First-principles data

CuPtInPb (F-43m) by PET-OMat-S (machine-learned potential) => formation energy 0.02 eV/atom
orthorhombic Fe2PtNi5 (Pmm2, #25) by PBEsol => formation energy -0.11 eV/atom
γ-molybdenum monocarbide by PBE => lowest optical phonon at the zone centre (negative if imaginary) 517.1 cm⁻¹
tetragonal Fe2Co2PtNi3 (P4mm, #99), -2% axial strain in the [001] direction by PBE => volume 11.7 Å³/atom
ilmenite-type LiNbO3 (R-3), +2.4% biaxial strain in the (10-10) plane by PET-OMAD-S (machine-learned potential) => volume 11.4 Å³/atom; vs experiment: unstrained LiNbO3 (R-3): volume 11.26 Å³/atom (diffraction)
WSSe, freestanding sheet, in-plane strain: -2%, biaxial by PBEsol => energy relative to the unstrained cell 13.16 meV/atom, mean in-plane stress, positive in tension -3.686 N/m
orthorhombic Cr4Sb2O9 (Pbam, #55) by PBE+U => lattice constant a 7.941 Å, lattice constant b 8.291 Å, lattice constant c 6.172 Å
tetragonal CoNi2Sn6 (I4/mmm, #139), -2.4% equibiaxial strain in (001), other strain components zero by PBEsol (remark: doubtful) => energy relative to the unstrained cell 18.06 meV/atom